DFT results

compound  space group  system  measured  theory  mean atomic volume [Å^3/atom]
zinc aluminate spinel  -  -  volume = 9.46 Å³/atom (diffraction)  rigid-ion Morse (force field)  9.3
trigonal SnHf2SSe5  P3m1  -  -  r2SCAN+D3(BJ)  25.0
tetragonal Sr2Ni3ZnGe4 (strontium nickel zinc germanide)  P-4m2  -  -  SevenNet-l3i5 (machine-learned potential)  18.2
TaHf7N4  P3m1  +0.8% biaxial strain in the (0001) plane  -  DFT (PBEsol)  15.1